compound & space group & case & functional & remark & result & experiment \\
\hline
Ge5Sn & P-62m & - & MACE-MPA-0 (machine-learned potential) & - & formation energy 0.02 eV atom⁻¹ & - \\
PbSi4C4Sn & P3m1 & - & PET-MAD-S 1.6 (machine-learned potential) & - & bulk modulus B_0 83 GPa & - \\
SnTiS2Se2 & P3m1 & - & PBE+D3(BJ) & - & formation energy -0.63 eV atom⁻¹ & - \\
Fe6AgNi & P-6m2 & - & MACE-MPA-0 (machine-learned potential) & - & C44 26.67 GPa; Poisson's ratio (Voigt–Reuss–Hill average) 0.400; polycrystalline longitudinal sound velocity 4.476 km s⁻¹; aggregate shear-wave velocity V_S 1.825 km s⁻¹; Debye characteristic temperature from elastic data 264.1 K & - \\
SrNaInHg & P4/nmm & - & r²SCAN & - & cell volume per atom 29.2 Å³/atom & - \\
CsRbTeI6 & F-43m & +1.5% uniaxial strain along [001] & PBEsol & doubtful & directionally averaged hole effective mass (harmonic mean) 0.731 m_0 & - \\
SnO2 (tin dioxide) & P42/nmc & - & PBE & - & minimum optical phonon frequency ω_min at the Γ point (imaginary modes negative) 35.20 1/cm & - \\
HgAsNI2 & Amm2 & on the lattice of HgPNI2 & HSE06@PBE & - & calculated direct gap E_g,dir 2.103 eV & - \\
Si6CGe5 & P3m1 & +3% biaxial strain in the (0001) plane, other dimensions held & PBE & - & near-Fermi-level density of states (DOS, window half-width ≈ 0.4 eV) 0.080 states/eV per atom & - \\
RbBiO2 & R-3m & - & PBEsol & - & electron effective mass 0.33 m_0 & - \\
ordered W0.5Mo0.5O3 & Pmm2 & -2% biaxial strain in the (010) plane & PBEsol & - & longest Mo bond length in the first coordination shell 1.896 Å; lattice strain Δd/d_0 of the (010) planes 0.695 % & - \\
SrPdO2 & P4/mmm & - & PBEsol & - & near-Fermi-level density of states (DOS, window half-width ≈ 0.2 eV) 0.518 states/eV per atom; ⟨v_F⟩ 2.545 10⁵ m/s & - \\
cubic SrHfO3 & Pm-3m & - & PBEsol & - & average electronic part of the relative permittivity 4.431; n_avg (long-wavelength limit, mean over directions) 2.105; birefringence Δn (n_e − n_o) 0.000 & - \\
Y3GaN4 & P3m1 & - & PBE & - & cell volume per atom 16.6 Å³/atom & - \\
HfRuMoN3 & I4mm & at 4 GPa & revPBE & - & calculated E_g 0.00 eV & - \\
ordered Zr0.5Ti0.5O2 & P21/m & - & r²SCAN & doubtful: the cell's symmetry or starting geometry may have kept it from a lower structure & cell volume per atom 11.5 Å³/atom & - \\
NiAs-type manganese antimonide & P63/mmc & - & r²SCAN & - & near-Fermi-level density of states (DOS, window half-width ≈ 0.2 eV) 0.402 states/eV per atom; ⟨v_F⟩ 5.813 10⁵ m/s; near-E_F spin polarization 4.57 %; highest spin moment of any atom 3.855 Bohr magnetons & ordered moment = 3.3 μB (powder, for Mn, 293 K, form factor extrapolated to H = 0, neutron diffraction) \\
Sc2MnS4 & Fd-3m & +1.6% uniaxial strain along [001], other dimensions held & SevenNet-0 (machine-learned potential) & - & E_strained − E_unstrained 1.490 meV/atom; applied uniaxial stress (σ > 0 for tension) 1.413 GPa & - \\
CuGaS2 (copper gallium sulfide) & P3m1 & - & MACE-MPA-0 (machine-learned potential) & - & minimum optical phonon frequency ω_min at the Γ point (imaginary modes negative) 67.00 1/cm & - \\
manganese aluminum boride MAB phase & - & +1% uniaxial strain along [100], other dimensions held & PBE & - & near-Fermi-level density of states (DOS, window half-width ≈ 0.2 eV) 0.512 states/eV per atom; near-E_F spin polarization 30.40 %; highest spin moment of any atom 0.419 Bohr magnetons; E_strained − E_unstrained 1.187 meV/atom; applied uniaxial stress (σ > 0 for tension) 4.418 GPa & unstrained Mn2AlB2 (Cmmm): ordered moment = 0.71 μB (for Mn, 1.6 K, neutron powder diffraction) \\
MnCoNi2 & Pmmm & -3% uniaxial strain along [001] & PBE & - & near-Fermi-level density of states (DOS, window half-width ≈ 0.4 eV) 1.264 states/eV per atom; highest spin moment of any atom 3.024 Bohr magnetons; E_strained − E_unstrained 8.820 meV/atom; applied uniaxial stress (σ > 0 for tension) -8.647 GPa & - \\
Tl3SbTe3 & R3m & +4.5% shear strain between [1-100] and [0001] & GLLB-SC & - & directionally averaged hole effective mass (harmonic mean) 0.470 m_0 & - \\
CdZnPt2F12 & P-1 & - & PBE & - & cell volume per atom 14.0 Å³/atom & - \\
Si (silicon) & C2/m & - & PBE & without LO-TO splitting & ω_max(Γ) 525 1/cm & Si (Fd-3m): highest zone-centre phonon = 523 cm⁻¹ (298 K, Raman scattering) \\
Ti4CoSn2 & I4/mcm & - & PBE & - & a-axis lattice constant 10.46 Å; c-axis length 4.794 Å & - \\
PbHgSeTe & R3m & - & r²SCAN & - & near-Fermi-level density of states (DOS, window half-width ≈ 0.2 eV) 0.222 states/eV per atom; ⟨v_F⟩ 5.466 10⁵ m/s & - \\
Ga3Al2Sb5 & R3m & +3% uniaxial strain along [11-20], other dimensions held & MACE-MPA-0 (machine-learned potential) & - & E_strained − E_unstrained 7.278 meV/atom; applied uniaxial stress (σ > 0 for tension) 2.530 GPa & - \\
ordered In0.5Ga0.5P0.5As0.5 & P-4m2 & -1.2% biaxial strain in the (110) plane & GFN1-xTB (tight binding) & - & cell volume per atom 24.3 Å³/atom & - \\
ordered Ge0.5Si0.5O2 & P-3m1 & - & r²SCAN & - & calculated direct gap E_g,dir 4.410 eV & - \\
Ag3AsSe3 & R3c & - & PET-OMAD-S (machine-learned potential) & - & cell volume per atom 22.2 Å³/atom & volume = 23.06 Å³/atom (diffraction) \\
Ta2Ru2IrCo3 & C2/m & -1.5% biaxial strain in the (001) plane & PBEsol & - & calculated E_g 0.00 eV & - \\
BaAl4 & I4/mmm & - & LDA & - & near-Fermi-level density of states (DOS, window half-width ≈ 0.2 eV) 0.272 states/eV per atom & - \\